r2SCAN meta-GGA gives MnGe in P213 a volume of 14 Å³ per atom.

r2SCAN+rVV10 predicts that TlIr3S5 in C2/m has a magnetic moment of 0.0 μB per atom.

r2SCAN+rVV10 gives Ba2NI in R-3m a magnetic moment of 0.0 μB per atom.

an optimally tuned hybrid (PBE-based) predicts that cubic barium indium tantalum oxide Ba2InTaO6 in Fm-3m has a tuned share of exact exchange at short range of 23.7 % and a spread of the Wannier function that it's tuned on of 1.39 Å².

When O4Sr2Ti (I4/mmm) is measured, the band gap is 3.5 eV (powder, UV-Vis against BaSO4). r2SCAN meta-GGA gives Ruddlesden-Popper O4Sr2Ti a calculated band gap of 2.4 eV.

r2SCAN meta-GGA gives BaCu2As4 in I4/mmm a volume of 23 Å³ per atom.

GGA-PBE predicts that tetragonal Sc-Pd-Pt-Al compound Sc5Pd2Pt8Al5 in I4/m has a density of 10.85 g/cm³, a cohesive energy of 5.56 eV/atom and a states at Fermi level of 0.47 per eV per atom.

the RPA on formation and cohesion (on PBEsol's orbitals) gives monoclinic tin sulfide Sn3S13 in Cm a cohesive energy by the RPA of 3.01 eV per atom.

the learned potential PET-MAD, at its own relaxed structure and not DFT's predicts that monoclinic BeCaH4O4 in Cc has a volume, as a learned potential alone relaxes it of 8.17 Å³ per atom, a formation energy, as a learned potential alone relaxes it of -1.877 eV per atom and an energy above rivals, as a learned potential alone relaxes it of 49 meV per atom.

r2SCAN meta-GGA predicts that cubic Li-Lu-Cd compound LiLuCd2 in Fm-3m has a shear modulus of 12.8 GPa and a Young's modulus of 35 GPa.

r2SCAN meta-GGA gives tetragonal actinium manganese germanide AcMn2Ge2 in I4/mmm a calculated band gap of 0.0 eV.

GGA-PBE predicts that tetragonal Fe2Hf2SbTe in P-4m2 has a largest atomic moment of 0.52 μB, a magnetisation of 0.10 T, a size of the spin polarisation at Fermi level of 79 % and a lead of parallel spins over the best other order of 3 meV per magnetic atom.

r2SCAN+rVV10 gives orthorhombic BaFS in Cmce a magnetic moment of 0.0 μB per atom.

r2SCAN meta-GGA gives EuPt2 in P63/mmc a formation energy of -1.0 eV per atom.

a learned potential, on a structure that the potential relaxed and DFT didn't gives cubic Ho-Os-In compound Ho2OsIn6 in Fm-3m a volume by a learned potential, on a structure that it relaxed and DFT didn't of 23.23 Å³ per atom, a formation energy by a learned potential, on a structure that it relaxed and DFT didn't of -0.211 eV per atom and an energy above rivals by a learned potential, on a structure that it relaxed and DFT didn't of 230 meV per atom.

r2SCAN+rVV10 predicts that LaPtAu in Imma has a bulk modulus of 131 GPa.

r2SCAN+U predicts that rhombohedral CoLa2O12Sr2W2 in R-3m has a density of 7.37 g/cm³ and an energy above competing phases of 37 meV/atom.

r2SCAN meta-GGA predicts that tetragonal BF4IMg in P42/ncm has a volume of 17 Å³ per atom.

r2SCAN+U gives monoclinic chromium vanadium molybdenum oxide Cr2VMoO8 in C2 a formation energy of -2.2 eV per atom.

r2SCAN meta-GGA predicts that triclinic barium tungsten oxide Ba5W2O11 in P1 has a calculated least direct gap of 3.76 eV.

r2SCAN meta-GGA gives tetragonal lithium rhodium silicide LiRhSi in P4/nmm a volume of 16 Å³ per atom.

r2SCAN meta-GGA predicts that tetragonal barium tin technetium oxide Ba2SnTcO6 in P4/mmm has a largest atomic moment of 1.58 μB, a magnetisation of 0.00 T and a lead of parallel spins over the best other order of -267 meV per magnetic atom.

DD-r2SCANH with spin-orbit coupling gives orthorhombic potassium gold sulfide KAuS in Cmcm an excess of the least direct gap over the band gap by DD-r2SCANH of 0.22 eV.

In experiments on Na3Sb (P63/mmc), the volume is 29.48 Å³/atom (diffraction). r2SCAN+rVV10 predicts that cubic Na3Sb in Fm-3m has a volume of 26 Å³ per atom.

r2SCAN meta-GGA gives orthorhombic Sc-Os-Cu-Be compound Sc3Os3Cu2Be in Imma a volume of 15 Å³ per atom.

PBEsol, at 300 K with vibrations gives rhombohedral terbium silver oxide TbAgO2 in R-3m a volume at 300 K with vibrations by PBEsol of 16.54 Å³ per atom.

HSE06 hybrid DFT gives β-H3RbSi a calculated band gap of 2.8 eV.

the Bethe-Salpeter equation (on r2SCAN's bands) gives rhombohedral barium strontium mercury oxide BaSrHg2O4 in R-3m a binding energy of the lowest singlet exciton by the Bethe-Salpeter equation of 0.981 eV and a height of the lowest singlet exciton above the lowest triplet of 385.2 meV.

r2SCAN meta-GGA predicts that KLiSO4 in P63 has a magnetic moment of 0.0 μB per atom.

r2SCAN meta-GGA predicts that trigonal calcium zinc phosphide CaZn2P2 in P-3m1 has a shear modulus of 50 GPa and a Young's modulus of 123 GPa.

GGA-PBE predicts that half-Heusler AlGeLi has a density of 3.25 g/cm³ and a cohesive energy of 3.22 eV/atom.

HSEsol predicts that triclinic CuP3Rb2S9 in P1 has a magnetic moment of 0.0 μB per atom.